According to SCAN, Zr2Se (P6_3/mmc, No. 194) has a mean atomic volume of 21.8 Å^3/atom. Experimentally, Zr2Se (Pnnm) has a volume of 19.91 Å³/atom (diffraction).
According to DFT (r2SCAN), PbS2 (Pnnm, No. 58) has a mean atomic volume of 28.1 Å^3/atom.
At the DFT (r2SCAN) level, LaSc5O9 (Cm) (-1.6% uniaxial strain along [010]) shows a mean atomic volume of 11.9 Å^3/atom.
According to DFT (r2SCAN), Hf4RhZn (P4/mmm, No. 123) ((001) plane strained biaxially by +2%) has a mean atomic volume of 19.4 Å^3/atom.
At the r2SCAN+D3(BJ) level, CaY2O4 (Cmcm) shows a mean atomic volume of 13.9 Å^3/atom.
According to r2SCAN+D3(BJ), HfZrS2Se2 (P1, No. 1) has a mean atomic volume of 23.9 Å^3/atom.
At the DFT (r2SCAN) level, MgMn2O3 (Immm, No. 71) (remark: not the ground state) shows a mean atomic volume of 10.5 Å^3/atom.
At the DFT (r2SCAN) level, MgCdZn2S4 (Cm, No. 8) ((001) plane strained biaxially by +0.8%) shows a mean atomic volume of 21.8 Å^3/atom.
At the DFT (r2SCAN) level, La4Mg3Ga (R-3m, No. 166) (uniaxially strained by +3% along [1-100]) shows a mean atomic volume of 30.5 Å^3/atom.
According to WC, Pt6Ge2S (P-62m, No. 189) (remark: doubtful: it relaxed to a cell whose proportions differ from the given one's by over 8%) has a mean atomic volume of 15.3 Å^3/atom.
According to DFT (r2SCAN), Ba4ZnBi5 (C2/m, No. 12) has a mean atomic volume of 38.4 Å^3/atom.
According to DFT (PBEsol), Pb2SeTe (P4/nmm) has a mean atomic volume of 31.0 Å^3/atom.
At the BEEF-vdW level, KPdO6Br (P312) shows a mean atomic volume of 15.3 Å^3/atom.
At the DFT (r2SCAN) level, KNaBaSn (F-43m, No. 216) shows a mean atomic volume of 35.7 Å^3/atom.
At the DFT (r2SCAN) level, Si3CSn2 (Imm2, No. 44) shows a mean atomic volume of 20.6 Å^3/atom.
At the DFT (LDA) level, K2CaCl4 (C2/m, No. 12) ((010) plane strained biaxially by +2%) shows a mean atomic volume of 26.4 Å^3/atom.
According to DFT (r2SCAN), SnGe4C (Imm2, No. 44) (at p = 3 GPa) has a mean atomic volume of 19.8 Å^3/atom.
According to HSE06+D3(BJ), InAlSe3 (C2/m) (at 3 GPa) has a mean atomic volume of 23.5 Å^3/atom.
According to DFT (r2SCAN), ordered HgSe0.75S0.25 (Amm2, No. 38) has a mean atomic volume of 30.1 Å^3/atom.
According to DFT (LDA), MnIrCoGe (F-43m, No. 216) (at p = 12 GPa) has a mean atomic volume of 12.0 Å^3/atom.
At the r2SCAN+rVV10 level, CdSnS2 (Amm2, No. 38) shows a mean atomic volume of 22.6 Å^3/atom.
According to TM, wurtzite InSb has a mean atomic volume of 34.4 Å^3/atom. In the lab, InSb (F-43m) shows a volume of 33.98 Å³/atom (diffraction).
At the hybrid DFT (HSE06) level, TlRbBi2S4 (C2, No. 5) shows a mean atomic volume of 32.5 Å^3/atom.
According to GFN1-xTB (tight binding), beta-Ga2O3 (C2/m, No. 12) (uniaxially strained by -1% along [010]) has a mean atomic volume of 11.1 Å^3/atom. Experiment gives unstrained Ga2O3 (C2/m) a volume of 10.44 Å³/atom (273 K, diffraction).
At the HISS level, Hf2TiN (Cmmm, No. 65) shows a mean atomic volume of 16.3 Å^3/atom.
At the MS0 level, BaAg2GaGe (I4mm) shows a mean atomic volume of 22.8 Å^3/atom.
According to DFT (LDA), Ba2CaS3 (P-3m1, No. 164) has a mean atomic volume of 27.8 Å^3/atom.
According to DFT (PBEsol), LiNa2CuO2 (I4/mmm) has a mean atomic volume of 13.9 Å^3/atom.
According to PET-MAD-S 1.6 (machine-learned potential), Ag3Tl3Te5Se (Cm) has a mean atomic volume of 27.6 Å^3/atom.
According to PBEsol+U, Eu2FeH6 (Fm-3m, No. 225) ((001) plane strained biaxially by +1%) has a mean atomic volume of 10.8 Å^3/atom.
According to DFT (r2SCAN), Cu2InGaTe4 (I-4, No. 82) has a mean atomic volume of 28.8 Å^3/atom.
According to PET-OMat-S (machine-learned potential), CaHgI2 (R-3m, No. 166) has a mean atomic volume of 48.6 Å^3/atom.